Simulation summary

EAM (force field) gives FeCo2Pd (Pmmm) (remark: without LO-TO splitting) a maximum zone-center phonon frequency (no LO-TO splitting) of 279 cm⁻¹. PBE+U gives Mo3Eu2Si4 (P21/c) a formation enthalpy of -0.34 eV/atom. DFT-LDA predicts that InCuI3Br (Cm) has a formation enthalpy of -0.75 eV/atom. PBE0@PBE predicts that GaAl3N4 (Pm) (-3% uniaxial strain along [100], other dimensions held) has a calculated lowest direct band-gap energy E_dir of 5.502 eV. When Al0.75Ga0.25N (alloy, wurtzite, P63mc) is measured, the band gap is 5.25 eV (film, 300 K, deep-UV photoluminescence). r2SCAN meta-GGA gives Zr3HfSe8 (R-3m) a crystallographic density D_x of 6.687 g cm⁻³, a mean nearest-neighbour (NN) spacing of 2.675 Å, a unit cell dimension a of 4.998 Å, a unit-cell parameter c of 37.32 Å and a Se-site bond length averaged over the 4 nearest neighbours of 2.858 Å. DFT (PBEsol) gives Al2YLaO6 (P4/mmm) (remark: doubtful) a harmonic average of the effective mass of holes over crystal directions of 0.834 mₑ. SevenNet-l3i5+D3(BJ) (machine-learned potential) predicts that TiZrSr2O6 (Amm2) has an atomic volume of 13.5 A^3/atom. DFT (PBE) gives W2NiLi2O8 (P-1) (-1.5% biaxial strain in the (010) plane) a largest local magnetic moment (spin contribution) of 1.627 μB. Measurements on W2NiLi2O8 (P-1) find an ordered moment of 1.8 μB (for Ni, at 1.5 K, by neutron diffraction, on a powder). PET-OMat-S (machine-learned potential) gives Nb2Ta2HfN5 (R-3m) a softest optical mode frequency at q = 0 (negative if unstable) of 69.66 cm⁻¹. r2SCAN meta-GGA predicts that Mn4C2AsCl (P-6m2) has a crystallographic density D_x of 6.033 g cm⁻³, a mean nearest-neighbour (NN) spacing of 2.191 Å, a unit cell dimension a of 3.137 Å, a unit-cell parameter c of 11.44 Å and a Mn-site bond length averaged over the 3 nearest neighbours of 2.048 Å. r2SCAN meta-GGA gives OsTiTe (F-43m) an atomic volume of 19.1 A^3/atom. PW91 gives carbon dioxide (P6222) a ΔE (vs. P6422 phase) of 0.00 meV atom⁻¹.